Simulation summary

| compound | space group | system | method | remark | result | observed |
|---|---|---|---|---|---|---|
| Pb$_4$SnS$_3$Se$_2$ | Cm, No. 8 | point defect Cl$_\text{Se}$ (next to 6 Pb), 1 in 6 | r2SCAN+SOC | doubtful: it includes the strain energy of another functional's geometry | substitution energy E$_{sub}$ -0.42 eV | - |
| Y$_3$Ni$_2$CuAl$_3$ | - | slab cut parallel to the (10$\bar{1}$0) plane, about 12 Å thick (on the ordered crystal's own axes) | DFT-LDA | - | work function Φ 3.28 eV | - |
| BeCN$_2$ | I$\bar{4}$m2, No. 119 | - | HSE06+BSE | - | ground-state direct-exciton binding energy 0.726 eV; n at 589 nm including e–h interaction 2.003 | - |
| BaCaLa2Rh | P4/mmm | - | DFT (PBEsol) | - | DOS near E$_F$ (about ±0.4 eV) 1.138 states/eV per atom | - |
| ordered Mg$_{0.625}$Zn$_{0.375}$O | Pm, No. 6 | neutral point defect V$_\text{O}$ (site 6 of 8), 32-atom cell | r2SCAN meta-GGA | - | average outward relaxation of the first-neighbor shell around the defect -0.043 Å; maximum change in position of a host atom 0.462 Å | - |
| AgHg$_2$BSe$_4$ | I$\bar{4}$, No. 82 | - | PET-OMat-S+D3(BJ) (machine-learned potential) | without LO-TO splitting | highest-frequency Γ mode without LO–TO splitting 537 1/cm | - |
| NaTiIrSn | F$\bar{4}$3m, No. 216 | - | r2SCANh | - | calculated E$_g$ 1.66 eV | - |
| Pb$_2$SnSSe$_2$ | P$\bar{3}$m1, No. 164 | - | r2SCAN meta-GGA | - | ΔE$_f$ -0.59 eV/atom | - |
| WAlO$_4$ | C2/m, No. 12 | - | r2SCAN meta-GGA | - | cell volume per atom 9.9 Å³/atom | volume = 9.78 Å³/atom (diffraction) |
| Mn$_3$Fe$_2$Co$_2$(11$\bar{2}$0) | R3m, No. 160 | 4.8 Å film | MACE-MPA-0 (machine-learned potential) | - | γ$_{surf}$ 2.53 J/m² | - |
| Ti$_2$CoIn | P$\bar{1}$, No. 2 | point defect Fe$_\text{Co}$, 1 in 6 | r2SCAN meta-GGA | - | unit-cell parameter a 3.137 Å; unit-cell edge length b 6.364 Å; lattice parameter c 6.941 Å; ⟨d⟩ from the doped site to its 9 NNs 2.547 Å; volume change per atom 0.056 % | - |
| ordered Zr$_{0.5}$Ti$_{0.5}$Pd(1 1 0) | P4/mmm, No. 123 | 8.7 Å film | r2SCAN meta-GGA | - | work function Φ 3.86 eV | - |